With WC, we obtain for Ta2Cd2O7 in Fd-3m, No. 227 (+3% [110] uniaxial strain) a calculated lowest direct band-gap energy E_dir of 2.247 eV.
Calculations on AlGaSb2 in Pmn21, No. 31 with LDA yield a calculated lowest direct band-gap energy E_dir of 0.841 eV.
Calculations on YNbO4 in P21 (-2.4% biaxial strain in the (100) plane) with PBE yield a calculated lowest direct band-gap energy E_dir of 2.622 eV. Measurements on unstrained YNbO4 (C2/c) find a band gap of 4.1 eV (powder, absorption edge and luminescence excitation).
With PBEsol, we obtain for Cd4SSe3 in Cm, No. 8 (+3% [010] uniaxial strain) a calculated lowest direct band-gap energy E_dir of 0.556 eV.